Computed values

r2SCAN meta-GGA gives GdAg6Zn (Fm-3m) an enthalpy of formation of 0.06 eV atom⁻¹.

r2SCAN+U fit to orders predicts that Ni3(BO3)2 (Pnnm) (transition: Néel) has a mean-field T_N from exchange constants fitted to magnetic orderings of 39 K, a Curie–Weiss temperature Θ_CW from exchange parameters fitted to magnetic orderings of 2 K, a magnon bandwidth W from a fit to the energies of magnetic configurations of 17 meV and a magnon speed from a fit to the energies of magnetic configurations of 2.8 km s⁻¹. In the lab, it shows a Curie-Weiss temperature of -5 K (kotoite, polycrystal, magnetic susceptibility).

HSE06 hybrid DFT predicts that ScAl3CO4 (R3m) has a theoretical energy band gap of 0.48 eV.

r2SCAN meta-GGA gives VMnB4 (P6/mmm) a density of 5.24 g/cc, a cohesive energy per atom of 5.96 eV atom⁻¹ and a Fermi-level density of states of 0.226 per eV per atom.

DFT (PBE) predicts that NaTlI4 (F222) has a density of 2.09 g/cc, an energy relative to competing phases of 63 meV/atom and a cohesive energy per atom of 1.98 eV atom⁻¹.

r2SCAN meta-GGA gives CaWO4 (Cmcm) a density of 4.79 g/cc, an energy relative to competing phases of 77 meV/atom and a cohesive energy per atom of 6.37 eV atom⁻¹. In the lab, CaWO4 (scheelite, I41/a) shows a density of 6.062 g/cm³.

DFT (PBE) gives Cr2S15 (R3) a theoretical smallest valence-to-conduction band separation at the same k-point of 1.24 eV.

DD-r2SCANH with spin-orbit coupling predicts that CuAu3S2 (C2/c) has a theoretical energy band gap of 2.25 eV.

r2SCAN+rVV10 gives KAs4O6Cl (P6/mmm) a net magnetization of 0.00 Bohr magnetons per atom.

r2SCANh gives Tl3AsO4 (I-42m) an enthalpy of formation of -1.07 eV atom⁻¹.

r2SCAN meta-GGA gives Cs2PbCu4S4 (C2/m) an enthalpy of formation of -0.66 eV atom⁻¹.

r2SCAN meta-GGA gives chalcopyrite CuInTe2 a density of 5.94 g/cc and an energy relative to competing phases of -46 meV/atom. In the lab, CuInTe2 (I-42d) shows a density of 6.1 g/cm³ (chalcopyrite).

HSE06 hybrid DFT predicts that Nowotny–Juza LiZnAs has an atomic volume of 17.4 Å³/atom.

r2SCAN meta-GGA predicts that Ba2SnB2S6 (P-3) has an enthalpy of formation of -1.18 eV atom⁻¹.

r2SCAN meta-GGA predicts that K3Bi2(PO4)3 (P6_3/m) has an atomic volume of 14.8 Å³/atom. When K3Bi2(PO4)3 (C2/c) is measured, the volume is 14.39 Å³/atom (293 K, diffraction).

r2SCAN+rVV10 predicts that KCuBr4 (P21/c) has a net magnetization of 0.00 Bohr magnetons per atom.

PBE with independent particles and HSE06's gap, where absorption reaches 1 per μm predicts that PmLuO3 (Cm) (gap: HSE06, wavelength: 589, thickness: 500) (remark: by direct transitions alone, 0.18 eV above the indirect gap) has a photon energy at α = 1 × 10⁴ cm⁻¹ of 5.37 eV.

r2SCAN+rVV10 gives BaCaSb (P-62m) a density of 4.55 g/cc, an energy relative to competing phases of 96 meV/atom, a cohesive energy per atom of 3.47 eV atom⁻¹ and a Fermi-level density of states of 0.29 per eV per atom.

r2SCAN, harmonic gives NaScW2O8 (C2/c) a r2SCAN wavenumber of the lowest Γ-point optical phonon (negative when imaginary) of 43 cm^-1, a maximum Γ-point phonon frequency ω_max (r²SCAN, no non-analytic term correction) of 942 cm^-1, a lowest phonon frequency at cell-doubling wave vectors from r2SCAN (negative values denote imaginary modes) of -30 cm^-1, a largest imaginary phonon frequency (r2SCAN, given as negative, 0 if none) of -30 cm^-1 and a highest frequency in the r²SCAN phonon dispersion of 960 cm^-1.

r2SCAN+U+rVV10 gives Sr2VO3Cl (P4/nmm) a theoretical energy band gap of 0.66 eV.

r2SCAN meta-GGA predicts that KBaRuO4 (C2/m) has an energy relative to competing phases of 15 meV/atom.

r2SCAN meta-GGA gives FeBeSi (Fdd2) a density of 5.38 g/cc, an energy relative to competing phases of -12 meV/atom and a cohesive energy per atom of 4.65 eV atom⁻¹. In experiments on FeBeSi (Γ), the density is 5.13 g/cm³.

HSE06 hybrid DFT predicts that KCaBr3 (Cmcm) has a theoretical energy band gap of 5.79 eV.

r2SCAN meta-GGA gives Lu2NSeF (P3m1) a net magnetization of 0.00 Bohr magnetons per atom.

LDA against the same mixture gives Mo2Te3Se (R3m) (compare: mixture) a formation energy with respect to competing phases (LDA) of 12 meV/atom.

HSE06 hybrid DFT gives BeSiN2 (Pmc2_1) a net magnetization of 0.00 Bohr magnetons per atom.

r2SCANh gives NaYPb (F-43m) a theoretical smallest valence-to-conduction band separation at the same k-point of 1.30 eV and a density of 5.47 g/cc.

r2SCAN+rVV10 predicts that LiAlSbI7 (P2_1) has an atomic volume of 39.0 Å³/atom.

HSE06 hybrid DFT predicts that NaLi2NbO4 (Pc) has a theoretical energy band gap of 6.43 eV.

r2SCAN meta-GGA predicts that KBa3Sn3Cl13 (R3) has an enthalpy of formation of -2.04 eV atom⁻¹.

HSE06 hybrid DFT predicts that Tl2Sn2Te3 (I2_13) has a theoretical energy band gap of 0.77 eV.

r2SCAN+rVV10 predicts that Zr2Ti3CuSb3 (P6_3/mcm) has a density of 7.42 g/cc, an energy relative to competing phases of 72 meV/atom, a cohesive energy per atom of 4.95 eV atom⁻¹ and a Fermi-level density of states of 0.56 per eV per atom.